Calculated properties

Task: estimate the DFT-LDA result for Au9In3Bi2Sb (space group R3).
Answer: density of states within about 0.4 eV of the Fermi level 0.337 states/eV per atom

Q: What does HSE06 hybrid DFT give for SnMo2ZrTe8 (space group P2/m) (pressure: 4 GPa)?
A: The density of states within about 0.4 eV of the Fermi level is 0.360 states/eV per atom.

Task: estimate the r2SCAN meta-GGA result for Cu6Co3TiZr2 (space group Fmmm) (biaxially strained by +0.8% in the (001) plane).
Answer: density of states within about 0.4 eV of the Fermi level 0.369 states/eV per atom, energy relative to the unstrained cell 1.059 meV/atom and mean in-plane stress, positive in tension 1.673 GPa

Task: estimate the HSE03 result for WCu3 (space group Pmmn) (on the lattice of WNi3).
Answer: density of states within about 0.4 eV of the Fermi level 0.537 states/eV per atom

Task: estimate the BEEF-vdW result for SnCu4GeTe6 (space group Cm) (+1% strain along the [010] axis, no transverse cell relaxation).
Answer: density of states within about 0.4 eV of the Fermi level 0.237 states/eV per atom

Task: estimate the r2SCAN meta-GGA result for Co4MnTe6 (space group R-3) (remark: not the ground state).
Answer: density of states within about 0.4 eV of the Fermi level 0.421 states/eV per atom, spin polarisation near the Fermi level 40.16 % and largest spin moment on one atom 4.020 μB

Task: estimate the rev-vdW-DF2 result for NbS2 (space group C2/m).
Answer: density of states within about 0.4 eV of the Fermi level 0.514 states/eV per atom

Task: estimate the r2SCAN meta-GGA result for GaAlCu6Sr4 (space group Fmm2).
Answer: density of states within about 0.4 eV of the Fermi level 0.539 states/eV per atom

Task: estimate the DFT (PBEsol) result for Ir2InYO7 (space group Imma).
Answer: density of states within about 0.4 eV of the Fermi level 0.449 states/eV per atom, shear modulus (Hill average) 94.70 GPa, Young's modulus (Hill average) 247.2 GPa, Poisson's ratio (Hill average) 0.305, longitudinal speed of sound in a polycrystal 6.073 km/s and transverse speed of sound in a polycrystal 3.215 km/s

Q: What does r2SCAN meta-GGA give for ordered W0.0625Mo0.9375 (space group Pm-3m)?
A: The density of states within about 0.4 eV of the Fermi level is 0.614 states/eV per atom.

Q: What does r2SCAN meta-GGA give for Sc4BiSe3 (space group Pmmm)?
A: The density of states within about 0.4 eV of the Fermi level is 0.575 states/eV per atom and the energy relative to the I4/mmm order is -11.49 meV/atom.

Q: What does SOGGA11 give for TlZn2Au8 (space group C2/m)?
A: The density of states within about 0.4 eV of the Fermi level is 0.257 states/eV per atom.

Task: estimate the vdW-DF result for ordered Hf1.5Zr0.5C (space group C2/m).
Answer: density of states within about 0.4 eV of the Fermi level 0.551 states/eV per atom

Task: estimate the PBEsol+SOC result for K2TaAlO6 (space group P4/mmm) (P4/mmm order with 67% unlike pairs).
Answer: density of states within about 0.4 eV of the Fermi level 0.658 states/eV per atom and energy relative to the Fm-3m order 17.71 meV/atom

Q: What does AM05 give for VZr2Hf3N6 (space group P3m1) (biaxially strained by +1% in the (0001) plane)?
A: The density of states within about 0.4 eV of the Fermi level is 0.437 states/eV per atom.

Q: What does DFT (PBEsol) give for Pd9Fe7 (space group I4/mmm) (biaxially strained by +0.5% in the (110) plane) (remark: not the ground state)?
A: The density of states within about 0.4 eV of the Fermi level is 1.515 states/eV per atom, the spin polarisation near the Fermi level is -13.11 %, the largest spin moment on one atom is 2.978 μB, the energy relative to the unstrained cell is 0.744 meV/atom and the mean in-plane stress, positive in tension is 1.524 GPa.

Task: estimate the mTASK result for Sn2Mn3 (space group Pnma) (biaxially strained by -0.75% in the (001) plane).
Answer: density of states within about 0.4 eV of the Fermi level 0.429 states/eV per atom, spin polarisation near the Fermi level -48.38 % and largest spin moment on one atom 3.703 μB
As measured, unstrained Sn2Mn3 (Pnma) has an ordered moment of 3 μB (powder, for Mn, neutron diffraction at low temperature).

Q: What does vdW-DF-cx give for ordered Al3Te3.5Se0.5 (space group Pm) (pressure: 1 GPa) (remark: doubtful: the average over energy may be far from the value at the Fermi level itself, and can even change the other way)?
A: The density of states within about 0.4 eV of the Fermi level is 0.195 states/eV per atom.

Q: What does DFT (PBEsol) give for Zn2Au4ScMg (space group R3m) (R3m-ordered, unlike-pair fraction 75%)?
A: The density of states within about 0.4 eV of the Fermi level is 0.361 states/eV per atom and the energy relative to the R-3m order with 100% unlike pairs is 15.05 meV/atom.

Task: estimate the r2SCAN meta-GGA result for ZnRu4V2Si (space group P4/nmm) (biaxially strained by +3% in the (100) plane).
Answer: density of states within about 0.4 eV of the Fermi level 0.305 states/eV per atom and mean in-plane stress, positive in tension 11.70 GPa

Q: What does r2SCAN meta-GGA give for Al3NiY (space group Pnma)?
A: The density of states within about 0.4 eV of the Fermi level is 0.419 states/eV per atom.

Task: estimate the DFT (PBEsol) result for Ga8N4As3Sb (space group P3m1).
Answer: density of states within about 0.4 eV of the Fermi level 0.202 states/eV per atom

Q: What does DFT (PBEsol) give for Ni12Fe3Mn (space group P4/mmm)?
A: The density of states within about 0.4 eV of the Fermi level is 0.841 states/eV per atom, the spin polarisation near the Fermi level is -38.36 % and the largest spin moment on one atom is 3.216 μB.

Q: What does r²SCAN+D3(BJ) give for C20H20F6O4PS12 (space group P-1) (pressure: 1.5 GPa)?
A: The density of states within about 0.4 eV of the Fermi level is 0.062 states/eV per atom.

Task: estimate the DFT (PBEsol) result for Ba5ZnCd5 (space group Amm2).
Answer: density of states within about 0.4 eV of the Fermi level 0.875 states/eV per atom

Task: estimate the DFT (PBEsol) result for RbFeI3 (space group P63/mmc) (spins up-down-up-down).
Answer: density of states within about 0.4 eV of the Fermi level 0.825 states/eV per atom and largest spin moment on one atom 3.237 μB

Q: What does rVV10 give for Zr2WTaS8 (space group P3m1)?
A: The density of states within about 0.4 eV of the Fermi level is 0.354 states/eV per atom.

Task: estimate the r2SCAN meta-GGA result for Pd2Co5 (space group Immm) (AFM, alternating (110) planes).
Answer: density of states within about 0.4 eV of the Fermi level 0.970 states/eV per atom and largest spin moment on one atom 1.910 μB

Task: estimate the DFT-LDA result for GaPtW4S8 (space group F-43m) (remark: doubtful: the average over energy may be far from the value at the Fermi level itself, and can even change the other way).
Answer: density of states within about 0.4 eV of the Fermi level 0.453 states/eV per atom

Q: What does r2SCAN meta-GGA give for Ni9Pt2Co (space group P4/mmm)?
A: The density of states within about 0.4 eV of the Fermi level is 1.104 states/eV per atom, the spin polarisation near the Fermi level is -71.66 % and the largest spin moment on one atom is 2.049 μB.

Q: What does rVV10 give for Sn3TaSSe7 (space group P3m1)?
A: The density of states within about 0.4 eV of the Fermi level is 0.262 states/eV per atom, the shear modulus (Hill average) is 19.40 GPa, the Young's modulus (Hill average) is 49.42 GPa, the elastic constant C11 is 102.2 GPa, the elastic constant C12 is 31.13 GPa and the elastic constant C13 is 16.53 GPa.

Q: What does SOGGA11 give for Sn2ZnIn2Mg (space group Ibam)?
A: The density of states within about 0.4 eV of the Fermi level is 0.369 states/eV per atom.